DFT results

ScSbSeTe2, ultrathin sheet, +2% in-plane biaxial strain by DFT-r2SCAN (remark: doubtful) => ionization energy 5.6 eV
TiHf2Pb3O9 in P4/mmm, #123, pressurized to 8 GPa by DFT-PBE => average volume per atom 13 Å³/atom
Cd2MgSeTe2 in Cm, #8, +3% uniaxial strain parallel to [010] by MACE-MPA-0+D3(BJ) (machine-learned potential) => total energy per atom referenced to zero strain 2.847 meV per atom, stress along the uniaxial loading direction (positive for tension) 0.929 GPa
LaIr3B2 in P6/mmm by DFT-PBE => average volume per atom 14 Å³/atom; vs experimental value: volume 13.82 Å³/atom (diffraction)
In2GeSnO7 in Cm, #8 by MACE-MPA-0 (machine-learned potential) (remark: without LO-TO splitting) => highest optical phonon frequency at Γ 844 cm-1
As2I2F11 in C2, #5 by rev-vdW-DF2 => formation energy -1.8 eV per atom
ordered GaAs0.75Sb0.25 in R3m, #160 by GFN1-xTB (tight binding) => average volume per atom 25 Å³/atom
CdHg2STe2 in P3m1 by MACE-MPA-0 (machine-learned potential) => B0 36 GPa
RuBiO3 in R3c, #161 by LAK => near-Fermi-level density of states (DOS, window half-width ≈ 0.2 eV) 0.606 states/eV per atom
h-ScN in P63/mmc, started as wurtzite by MACE-MPA-0 (machine-learned potential) => average volume per atom 13 Å³/atom; vs experimental value: ScN (Fm-3m): volume 10.94 Å³/atom (diffraction)
Ag2Te in Cmce, #64 by DFT-PBEsol => near-Fermi-level density of states (DOS, window half-width ≈ 0.2 eV) 0.115 states/eV per atom, GH 11.15 GPa, Young's modulus (Voigt–Reuss–Hill average) 31.72 GPa, E − E(P21/c) 61.78 meV per atom, VRH Poisson's ratio 0.423, speed of sound (longitudinal, polycrystalline) 3.150 km/s
MgCaNH in I-4m2, #119 by DFT-PBE => theoretical bandgap 1.4 eV
ordered In0.5Ga0.25Al0.25As in Pmm2, #25, under biaxial strain of -0.8% in the (100) plane by PET-MAD-S 1.6 (machine-learned potential) => total energy per atom referenced to zero strain 1.263 meV per atom, average of the two in-plane principal stresses (tension taken as positive) -0.989 GPa
MoTaS4 in P-6m2, #187, pressurized to 6 GPa by DFT-PBE => near-Fermi-level density of states (DOS, window half-width ≈ 0.2 eV) 0.401 states/eV per atom
WSnS4 in P2/m, #10 by DFT (LDA) (remark: doubtful) => near-Fermi-level density of states (DOS, window half-width ≈ 0.2 eV) 0.262 states/eV per atom
SnSi5C6 in P31m by PET-OMat-S (machine-learned potential) => B0 192 GPa